First-principles data

formula, symmetry, system, method, remark, V/N [Å3/atom], experiment
fluorite-type nickel disilicide, -, -2.4% biaxial strain in the (110) plane, GFN1-xTB (tight binding), -, 15, unstrained NiSi2 (Fm-3m): volume 13.17 Å³/atom (diffraction)
cubic ZnMg3O4, "Pm-3m, no. 221", -, PET-OMat-S+D3(BJ) (machine-learned potential), -, 10, -
HfWV2Si4, Pm, -, PBEsol, -, 14, -
Ba2FeTaO6, P4/mmm, -2% biaxial strain in the (001) plane, PET-OMat-S (machine-learned potential), not the ground state, 14, -
Ag2Cu3NiSn2, Pm, +1.5% biaxial strain in the (100) plane, PET-OMat-S (machine-learned potential), -, 16, -
monoclinic Ti2CN, "Cm, no. 8", -, PBE, -, 10, -
tetragonal Pd5CoFe2, "P4/mmm, no. 123", -, EAM (force field), -, 14, -
trigonal Ta2Hf3Se8Te2, "P3m1, no. 156", -, PBE+D3(BJ), -, 24, -
orthorhombic CdAl13Co2, "Amm2, no. 38", -1% biaxial strain in the (001) plane, PBE, -, 16, -
trigonal CrMo3S4Se4, "P3m1, no. 156", -1.6% uniaxial strain along [11-20], rVV10, -, 19, -
trigonal AlGa5As6, "P3m1, no. 156", -, GFN1-xTB (tight binding), -, 24, -
orthorhombic Al5GaAs6, "Pmm2, no. 25", -1.5% biaxial strain in the (001) plane, PET-OMat-S+D3(BJ) (machine-learned potential), -, 22, -
AuCu3-type Pd3Sc, -, -, r2SCAN, -, 16, volume 15.79 Å³/atom (diffraction)
trigonal Al2PAs, "P3m1, no. 156", -0.8% uniaxial strain along [0001], PBEsol, -, 22, -
monoclinic V2AsP7, "Cc, no. 9", -, PBE, -, 16, -
monoclinic MoTi3Si2C6, "C2, no. 5", +2% biaxial strain in the (001) plane, SevenNet-0 (machine-learned potential), -, 12, -
orthorhombic PbInI3, "Cmcm, no. 63", -, PET-MAD-S 1.6 (machine-learned potential), -, 42, -
rock-salt zinc monoxide, -, +1% uniaxial strain along [110], rigid-ion Morse (force field), -, 9, "unstrained ZnO (P63mc): volume 11.90 Å³/atom (293 K, diffraction)"
M-type lutetium orthotantalate, "C2/c, no. 15", -1.5% biaxial strain in the (010) plane, PBE, -, 12, unstrained LuTaO4 (P2/c): volume 11.92 Å³/atom (diffraction)
NiSi, Pmmn, +2.4% uniaxial strain along [010], PET-OMat-S (machine-learned potential), -, 12, unstrained NiSi (Pnma): volume 12.15 Å³/atom (diffraction)
tetragonal Te2MoO9, "P4/mmm, no. 123", -, PBE, -, 14, -
tetragonal WS3 (tungsten(VI) sulfide), "P4/ncc, no. 130", -, PBE+D3(BJ), -, 23, -
orthorhombic Cd8SSeTe6, "Pmm2, no. 25", +1% biaxial strain in the (100) plane, PET-OMAD-S (machine-learned potential), -, 32, -
ThCr2Si2-type Co2LaP2, -, no spin, AM05, -, 15, -